First-principles data

| compound | space group | case | functional | remark | result | experimental value |
|---|---|---|---|---|---|---|
| Bi2OS2 | P4/nmm | - | rev-vdW-DF2 | - | calculated energy gap 0.90 eV | optical gap 0.99 eV (from a Tauc plot that assumes a direct transition, at an unstated temperature, by diffuse reflectance, on a powder) |
| SrBF5 | Pmn2_1 | - | r2SCAN | - | ρ 3.884 g/cm^3; average nearest-neighbour interatomic distance 1.724 angstrom; a 4.839 angstrom; b-axis lattice constant 8.124 angstrom; unit cell dimension c 4.207 angstrom; ⟨d_NN⟩ (Sr site, 11-fold coordination) 2.671 angstrom | - |
| Ta4Rh | I4/m | - | HSE06 | - | E_form -0.31 eV/atom | - |
| Y3Sc3Zn2N2 | R-3m | - | HSE06 | - | calculated energy gap 0.00 eV | - |
| RbLa2TlSe4 | P-6m2 | - | HSE06 | - | volume 33.3 Å3/atom | - |
| wurtzite ZnS | - | strained +3.6% in shear between [1-100] and [11-20] | PBEsol+D3(BJ) | - | electron effective mass m* 0.16 m_e | unstrained ZnS (P63mc): electron mass 0.28 m_e (experimental value quoted from Madelung's 1992 compilation) |
| La3YSc2O6 | C2/m | +1% uniaxial strain parallel to [001] | r2SCAN | - | density of states within about 0.4 eV of the Fermi energy 0.332 states/eV per atom; strain-induced change in total energy 0.858 meV/atom; uniaxial normal stress (compression negative) 1.417 GPa | - |
| BeCuGaSe3 | Cm | Cm atomic arrangement with 57% mixed pairs | optB86b-vdW | doubtful: it includes the strain energy of another functional's geometry | configurational energy relative to the ordered Cm structure containing 71% unlike pairs 30.85 meV/atom | - |
| Ca3Cu3As2Sb | P-62m | - | MS1 | - | volume 19.8 Å3/atom | - |
| γ-Si3N4 | - | ε_biax = -1.5% in the (111) plane | DD-RSH-CAM | - | calculated min. direct gap 5.485 eV; median energy of optical excitations 12.94 eV | unstrained Si3N4 (c (cubic), Fd-3m): band gap 4.8 eV |
| NdCuIn3 | I4mm | - | HSE12 | - | volume 23.3 Å3/atom | - |
| Tl2CuMnCl6 | C2/m | two-up, one-down spin sequence | PBEsol | - | net magnetization 0.13 Bohr magnetons per atom | - |
| Cd2Hg2Se3S | Pm | - | SevenNet-0 (machine-learned potential) | - | lowest q = 0 optical phonon frequency ν_opt (minus sign if imaginary) 21.72 cm⁻¹ | - |
| HgZn4S5 | I-4 | - | Stillinger-Weber (force field) | - | volume 20.8 Å3/atom | - |
| Hg2Cd3Se4Te | Imm2 | on the lattice of Hg2Zn3Se4Te | r2SCAN | - | calculated energy gap 0.33 eV | - |
| Sc5GaN6 | C2/m | +3% biaxial strain in the (001) plane | r2SCAN | doubtful: two programs disagree under PBEsol | strain-induced change in total energy 28.86 meV/atom | - |
| K4WO5 | I4 | - | r2SCAN | - | elastic stiffness c33 44.07 GPa; elastic stiffness c44 21.32 GPa; Poisson's ratio (Hill) 0.302; polycrystalline P-wave velocity 3.518 km s⁻¹; polycrystalline shear wave velocity 1.873 km s⁻¹; θ_D^el 239.8 K | - |
| Sb4S3 | R-3m | -2% biaxial strain in the (0001) plane | rev-vdW-DF2 | - | volume 25.8 Å3/atom | - |
| HfNb2WC4 | R3m | - | PBEsol | - | volume 11.1 Å3/atom | - |
| AuPbBi | P3m1 | ε_biax = +2% in the (0001) plane | rSCAN | doubtful | strain-induced change in total energy 2.395 meV/atom | - |
| Ni2Al3 | I4/mmm | - | r2SCAN+rVV10 | - | calculated energy gap 0.00 eV | - |
| Au2CdSiSe4 | Pmn21 | - | PBEsol | doubtful | hole eff. mass (directional harmonic avg.) 0.576 m_e | - |
| Pb2Zn2Se3Te | P3m1 | - | PET-OMat-S (machine-learned potential) | without LO-TO splitting | highest-frequency Γ mode without LO–TO splitting 196 cm⁻¹ | - |
| NbMn4Co | F-43m | - | r2SCAN | doubtful | polycrystalline P-wave velocity 5.880 km s⁻¹; polycrystalline shear wave velocity 3.170 km s⁻¹; θ_D^el 448.5 K | - |